| Formula | Symmetry | Case | experiment | Functional | Remark | Result |
|---|---|---|---|---|---|---|
| cubic strontium titanium trioxide | No. 221 | point defect N_O, x_N = 4.17% | - | revPBE | - | total magnetic moment per cell 1 Bohr magnetons; largest local magnetic moment (spin contribution) 0.616 Bohr magnetons |
| beta-tungsten diphosphide (010) surface | - | 11.2 Å thick film | - | rev-vdW-DF2 | - | average DOS within approximately ±0.2 eV of the Fermi level 0.392 states/eV per atom |
| MgAgAs-type AuScSn | - | - | volume 22.04 Å³/atom (diffraction) | MACE-MPA-0+D3(BJ) (machine-learned potential) | - | V/N 22 Å³/atom |
| As2GaIn4Sb3 | No. 8 | - | - | PET-OMat-S (machine-learned potential) | - | formation energy from the elements -0.2 eV per atom |
| CdGeO6SiZn | No. 146 | point defect Al_Cd, 1-in-4 replacement | - | DFT-PBEsol | - | substitutional energy -1.8 eV |
| CoTi3 | No. 221 | - | - | RPBE | - | formation energy from the elements 0.0 eV per atom |
| α-aluminium | - | - | shear modulus 27 GPa (291 K), Young's modulus 70 GPa (fcc), C11 107 GPa (cubic, single crystal, 298 K), C12 60.41 GPa (single crystal, 300 K), C44 28 GPa (single crystal, 300 K), Poisson's ratio 0.33 (cast) | optB88-vdW | - | G_H 15.58 GPa; modulus of elasticity (Hill average) 43.35 GPa; elastic stiffness constant C11 76.25 GPa; elastic stiffness constant C12 61.23 GPa; elastic stiffness constant C44 25.30 GPa; VRH Poisson's ratio 0.391 |
| MgSSeZn | No. 156 | point defect Fe_Zn (site 3 of 4), x_Fe = 25% | - | DFT-PBE | - | total magnetic moment per cell 3.938 Bohr magnetons; largest local magnetic moment (spin contribution) 3.337 Bohr magnetons |
| NiPtV | No. 47 | - | - | DFT-PBEsol | - | average DOS within approximately ±0.2 eV of the Fermi level 0.799 states/eV per atom |
| V2H (divanadium hydride) | No. 141 | neutral point defect C_i, 24-site supercell | - | DFT-r2SCAN | - | average DOS within approximately ±0.4 eV of the Fermi level 0.525 states/eV per atom |
| BiSbSe3 (100) surface | No. 62 | 17.4 Å thick film | - | PW91 | doubtful: it includes the strain energy of another functional's geometry | surface energy per unit area 0.0 J/m2 |
| ordered TaAs0.25P0.75 | No. 5 | - | - | PET-OMAD-S (machine-learned potential) | - | S-wave velocity of the polycrystalline material 2.990 km/s; Θ_D (elastic) 394.6 K |
| TiNbSi4 | Amm2 | neutral Nb vacancy, 30-atom cell, from the pure elements | - | DFT-PBEsol | - | defect formation enthalpy ΔH_f 1.9 eV |
| Al5PAs4 | Imm2 | (100) surface, 6.0 Å film | - | PET-OMat-S (machine-learned potential) | - | surface energy per unit area 0.8 J/m2 |
| CHf2N2Nb | No. 156 | point defect Zr_Hf (next to 6 N), 1-in-8 replacement | - | DFT-PBEsol | - | substitutional energy 0.1 eV |
| Cd3SSeTe (11-20) surface | No. 156 | 4.3 Å thick film | - | DFT-PBE | - | electron affinity χ 3.6 eV |
| SnGeSeS3 | P1 | - | - | DFT-PBEsol | - | V/N 26 Å³/atom |
| InBAlAs3 | Imm2 | - | - | DFT-PBEsol | - | lattice parameter along the a axis 3.820 angstrom; unit-cell parameter b 3.846 angstrom; c-axis length 17.19 angstrom |
| ordered BeBr1.5Cl0.5 | No. 8 | - | - | PET-OMAD-S+D3(BJ) (machine-learned potential) | - | G_H 7.73 GPa; modulus of elasticity (Hill average) 19.32 GPa; maximum zone-centre vibrational frequency of the computational cell 635.3 cm⁻¹; ΔE_mix vs. Ibam BeCl2 and Ibam BeBr2 2.077 meV/atom; VRH Poisson's ratio 0.249 |
| HfRu2Sc (110) surface | No. 123 | 4.6 Å thick film | - | DFT-PBEsol | - | average DOS within approximately ±0.2 eV of the Fermi level 1.063 states/eV per atom |
| Pb6Zn2S3Se5 | Pm | neutral Se-on-S antisite (next to 3 Zn), 32-atom cell, from the pure elements | - | vdW-DF-cx | doubtful: it includes the strain energy of another functional's geometry | defect formation enthalpy ΔH_f 0.3 eV |
| defect chalcopyrite zinc selenogallate | No. 82 | - | - | DFT-PBEsol | - | relative permittivity ε_r (electronic contribution, averaged over directions) 8.025; static refractive index n(0) averaged over directions 2.833 |
| HfPt2Se6 | C2/m | sheet, 2 layers | - | PBE+D3(BJ) | - | electron affinity χ 4.6 eV |
| rock-salt YbS | Fm-3m | (001) surface, 17.0 Å film | - | DFT-r2SCAN | doubtful | ⟨d_NN⟩ 2.750 angstrom; minimum nearest-neighbour distance 2.700 angstrom |